{"compound": "tetragonal Au4Al3(110) surface", "space_group": "I4/mmm", "system": "12.2 Å film", "method": "optB86b-vdW", "remark": "doubtful: it includes the strain energy of another functional's geometry", "surface energy [J/m²]": 0.9}
{"compound": "trigonal Ba3ScHf2O9", "space_group": "P-3m1", "system": "neutral point defect V_Ba (site 1 of 2), 30-atom cell", "method": "HSE06", "density of states within about 0.4 eV of the Fermi level [states/eV per atom]": 0.570}
{"compound": "rhombohedral BaO2F", "space_group": "R3m", "system": "neutral point defect V_F, 32-atom cell, from the pure elements", "method": "HSE06", "remark": "doubtful: it includes the strain energy of another functional's geometry", "formation energy [eV]": 0.1}
{"compound": "tetragonal Ca2SnBi4", "space_group": "I4/mmm", "system": "neutral point defect V_Bi, 28-atom cell", "method": "r2SCAN", "mean outward shift of the defect site's first shell of neighbours [Å]": -0.019, "largest shift of a host atom [Å]": 0.104}
{"compound": "YIn2GaAl3N7", "space_group": "Cm", "method": "r2SCAN", "mean electron effective mass [electron masses]": 0.24}
{"compound": "trigonal InAlPSb(11-20) surface", "space_group": "P3m1", "system": "4.2 Å film", "method": "HISS", "ionization potential [eV]": 6.0}
{"compound": "ordered chalcopyrite ZnSnP2", "system": "Er substituting for Sn, 1-in-8 replacement", "method": "PBEsol", "lattice constant a [Å]": 5.604, "lattice constant c [Å]": 11.46, "mean distance from the doped site to its 4 nearest neighbours [Å]": 2.666, "change in volume per atom [%]": 0.965}
{"compound": "trigonal Zn3In2Se6", "space_group": "P3m1", "system": "neutral point defect V_Se (next to 4 Zn), 33-atom cell", "method": "PBE0", "theoretical widest gap near the Fermi level [eV]": 1.376}
{"compound": "orthorhombic Mg16PSe15", "space_group": "Imm2", "method": "revPBE0", "remark": "doubtful", "theoretical widest gap near the Fermi level [eV]": 2.336}
{"compound": "orthorhombic CrNiP", "space_group": "Pnma", "experiment": "saturation moment per atom 0.272 μB (polycrystal, 4.2 K, SQUID magnetometry)", "method": "HSE12s", "remark": "not the ground state", "net magnetic moment [μB per atom]": 1.0}
{"compound": "AuCrTe2", "space_group": "R-3m", "system": "(11-20) surface, 3.9 Å film", "method": "AM05", "remark": "doubtful: it includes the strain energy of another functional's geometry", "surface energy [J/m²]": 0.4}
{"compound": "cubic V6CoPd", "space_group": "Pm-3", "system": "neutral point defect Pd_Co, 32-atom cell", "method": "MS-B86bl", "density of states within about 0.4 eV of the Fermi level [states/eV per atom]": 1.204}
{"compound": "trigonal TaMo3SSe7", "space_group": "P3m1", "method": "r²SCAN+D3(BJ)", "density of states within about 0.4 eV of the Fermi level [states/eV per atom]": 0.203}
{"compound": "orthorhombic LuInO3(100) surface", "space_group": "Pnma", "system": "11.4 Å film", "method": "HSE06", "mean distance to the nearest neighbour [Å]": 2.110, "distance between the film's outermost nuclei [Å]": 10.12, "shortest distance between two atoms [Å]": 2.063}
{"compound": "benitoite-type BaSi4O9", "method": "r2SCAN", "median energy of the optical transitions [eV]": 13.64}
{"compound": "hexagonal Ta4SnC2As", "space_group": "P-6m2", "system": "neutral point defect Ta_i, 32-atom cell", "method": "r2SCAN", "largest shift of a host atom [Å]": 1.975}